Calculated properties

- WTiS2Se2 (space group P-6m2), (0001) biaxial strain, ε = -1.2%: r2SCAN+D3(BJ) volume 19.4 Å³ per atom
- VMnAl2 (space group P4/mmm), +3% biaxial strain in the (001) plane: DFT-PBEsol volume 13.5 Å³ per atom
- Y3PdZn2Al3 (space group P-62m): DFT-PBEsol volume 19.5 Å³ per atom
- scheelite-type potassium pertechnetate, (001) biaxial strain, ε = +0.8%: DFT-PBEsol volume 16.9 Å³ per atom [observed: unstrained KTcO4 (I41/a): volume = 16.99 Å³/atom (diffraction)]
- FeN3O3Br (space group P63mc): r2SCAN+rVV10 volume 17.0 Å³ per atom
- LiBSe2 (space group I-42d), uniaxially strained by -1% along [001]: MACE-MPA-0 (machine-learned potential) volume 18.1 Å³ per atom
- W3Co2Al3 (space group P-62m), (11-20) biaxial strain, ε = +2.4%: DFT (LDA) volume 14.1 Å³ per atom
- GaAlBi2 (space group Pmm2), +1.5% biaxial strain in the (001) plane: BEEF-vdW volume 34.8 Å³ per atom
- Cr3Ga (space group Pm-3n): DFT-r2SCAN volume 11.7 Å³ per atom [observed: volume = 12.58 Å³/atom (diffraction)]
- rock-salt indium antimonide (space group Fm-3m), at 1 GPa: DFT-r2SCAN volume 27.7 Å³ per atom [observed: InSb (F-43m) at ambient pressure: volume = 33.98 Å³/atom (diffraction)]
- Re3Si (space group Pm-3n): LAK volume 14.4 Å³ per atom
- GdCuO2 (space group R-3m): SOGGA11 volume 16.4 Å³ per atom
- IrCo5Al2 (space group Amm2): DFT-PBEsol volume 11.6 Å³ per atom
- Ba2SrWO6 (space group C2/m), (010) biaxial strain, ε = +2.25%: DFT-r2SCAN volume 16.3 Å³ per atom
- Pb2FeNbO6 (space group Fm-3m), uniaxially strained by +2.4% along [110]: PET-OMat-S (machine-learned potential) (remark: not the ground state) volume 13.1 Å³ per atom
- AlSe (aluminum monoselenide) (space group Fm-3m): SCAN+rVV10 volume 19.9 Å³ per atom
- C2H5N7O4 (space group P21/c), at 1.5 GPa: r2SCAN+rVV10 volume 8.5 Å³ per atom [observed: C2H5N7O4 (P21/c) at ambient pressure: volume = 9.37 Å³/atom (153 K, diffraction)]
- SrSb2O4 (space group R-3m): PET-MAD-S 1.6+D3(BJ) (machine-learned potential) volume 18.0 Å³ per atom
- TaW4Cr4 (space group I4/mmm), at 12 GPa: PET-MAD-S 1.6 (machine-learned potential) volume 13.5 Å³ per atom
- Fe3Co2 (space group I4/mmm): DFT-PBEsol volume 10.9 Å³ per atom
- SrCaPd2CuGe3 (space group P1), uniaxially strained by -1% along [001]: DFT-PBEsol volume 19.6 Å³ per atom
- NiAg2In3 (space group P3m1): DFT-r2SCAN volume 19.8 Å³ per atom
- Na2AgRhCl6 (space group Fm-3m): DFT-PBEsol volume 23.4 Å³ per atom
- BaBi2HfO6 (space group R3): DFT-r2SCAN volume 16.2 Å³ per atom